How well do first-principles methods describe Rb2Bi2(SeO3)3F2 (Cm)?

Volume: expt.: 16.72 Å³/atom (293 K, diffraction) | calculated: r2SCAN+rVV10 16.41 Å³/atom; DFT (r2SCAN) 16.86 Å³/atom